Computed values

Crystal  Space group  Case  Theory  Remark  Result  experiment
Ge4N4SO  Cm  -  SCAN  -  calculated E$_g$ (direct) 2.768 eV  -
PdPt$_3$Si$_4$  Pm  +1.5% biaxial strain parallel to (010)  PET-OMAD-S (machine-learned potential)  -  E$_{strained}$ − E$_{unstrained}$ 3.583 meV/atom; average of the two in-plane principal stresses (tension taken as positive) 2.577 GPa  -
LiCNi3  Pm-3m  -  PET-OMat-S (machine-learned potential)  without LO-TO splitting  maximum zone-center phonon frequency (no LO-TO splitting) 616 1/cm  -
VTa$_3$O$_{10}$  Pm  +1% strain applied along the [100] axis  r2SCAN  -  calculated energy gap 1.76 eV  -
MoVO$_5$  P4/n  +1.2% biaxial strain parallel to (001)  LDA  -  magnetization M 0.00 Bohr magnetons per atom  -
SrMnSi2  I4/mmm  at 2 GPa  SCAN  doubtful  electronic DOS in a window of about ±0.2 eV centered on the Fermi energy 0.578 states/eV per atom  -
Li2CdSn  P-6m2  -  r2SCAN  -  lattice parameter a 4.429 Å; c 4.943 Å; ρ$_{calc}$ 4.845 g/cc; mean distance to the closest neighbouring atom 2.632 Å  -
AlCoRuNb  P4mm  -  r2SCAN  -  electronic DOS in a window of about ±0.2 eV centered on the Fermi energy 0.666 states/eV per atom; Fermi velocity averaged over the Fermi surface 3.052 10⁵ m/s  -
AlInCu$_2$O$_4$  C2/m  +0.5% biaxial strain parallel to (001)  PBEsol  -  calculated E$_g$ (direct) 1.111 eV  -
HfZrN2  C2  -  r2SCAN  -  V/N 11.8 Å^3/atom  -
MnCl2  C2/m  -  rVV10  -  bulk modulus B$_0$ 26 GPa  MnCl2 (R-3m): bulk modulus 17.8 GPa
o-HfO$_2$  Pca2$_1$  -  r2SCAN  -  calculated E$_g$ (direct) 5.162 eV  HfO2 (monoclinic, P21/c): smallest direct gap 5.61 eV (powder, 300 K, diffuse reflectance)
zinc-blende SnGe  -  -  SevenNet-0 (machine-learned potential)  -  ΔH$_f$ 0.04 eV per atom  -
HgO$_2$  Pa-3  -  PBE+D3(BJ)  -  V/N 14.4 Å^3/atom  HgO2 (Pbca): volume 14.62 Å³/atom (diffraction)
Zr$_2$SrBaO$_6$  P4/mmm  +2.4% biaxial strain parallel to (001)  PBEsol  doubtful  hole effective mass (harmonic mean over directions) 1.281 m₀  -
BiAgS$_2$  P4/mmm  -  PET-OMat-S (machine-learned potential)  -  V/N 22.6 Å^3/atom  BiAgS2 (P-3m1): volume 22.79 Å³/atom (diffraction)
HfTiCN  R3m  -0.5% strain applied along the [11-20] axis  rSCAN  -  electronic DOS in a window of about ±0.2 eV centered on the Fermi energy 0.297 states/eV per atom; Fermi velocity averaged over the Fermi surface 6.712 10⁵ m/s  -
Zr$_4$CuLiS$_8$  F-43m  -  PBEsol  doubtful  electronic DOS in a window of about ±0.4 eV centered on the Fermi energy 0.366 states/eV per atom  -
Ru$_2$Zr$_2$AsP  P-6  -  PBEsol  -  V/N 15.5 Å^3/atom  -
wolframite-type ScNbO4  P2/c  +2% biaxial strain in the (001) plane  HSEsol  -  calculated energy gap 4.97 eV  unstrained ScNbO4 (monoclinic wolframite-type, P2/c): band gap 4.8 eV (powder, UV-vis diffuse reflectance)
Ta$_3$Al$_3$N$_8$  P-6  -  LDA  -  V/N 13.7 Å^3/atom  -
Mg4AlNbO8  I-4  +2.25% shear strain between [001] and [100]  HSE06@PBE  -  calculated E$_g$ (direct) 5.157 eV  -
ScBaLiTeO$_6$  F-43m  -  LDA+U  -  calculated E$_g$ (direct) 1.626 eV  -
Ga2AlP2As  P3m1  -  HSE03  -  calculated energy gap 1.83 eV  -
ReTiS$_3$Se  P3m1  -  LDA  doubtful: differences from other cells or methods may come from unequal k-meshes, smearings or other settings  electronic DOS in a window of about ±0.2 eV centered on the Fermi energy 0.835 states/eV per atom; maximum local spin moment 0.000 μB  -
SnSrO$_2$  P4mm  -  PBE+D3(BJ)  -  static dielectric constant ε$_0$ 25.1  -
NbS$_2$  -  isolated sheet, uniaxial strain of +1.5% in the sheet plane, transverse to the shortest primitive vector  LDA  -  electronic DOS in a window of about ±0.2 eV centered on the Fermi energy 0.884 states/eV per atom  -
SnK$_4$O$_4$  P-1  -1.5% biaxial strain parallel to (001)  MACE-MPA-0 (machine-learned potential)  -  V/N 20.8 Å^3/atom  unstrained SnK4O4 (P-1): volume 19.83 Å³/atom (diffraction)
Cd3Mn2Te5  R-3m  +2.25% uniaxial strain along [11-20]  PBEsol  not the ground state  V/N 25.5 Å^3/atom  -
Sn$_2$SiGeS$_4$Se$_4$  C2  -  r2SCAN  -  average electron effective mass 0.37 m₀  -
BAlN$_2$  P3m1  -  PBE+rVV10L  -  V/N 8.3 Å^3/atom  -
Tl$_2$Te$_5$  I4/m  -  r2SCAN+rVV10  -  stiffness matrix element C33 49.50 GPa; stiffness matrix element C44 11.42 GPa; ν$_H$ 0.217; longitudinal sound velocity v$_l$ (polycrystalline) 2.373 km s⁻¹; transverse sound velocity v$_t$ of the polycrystalline aggregate 1.426 km s⁻¹; Debye temperature (elastic) 143.4 K  -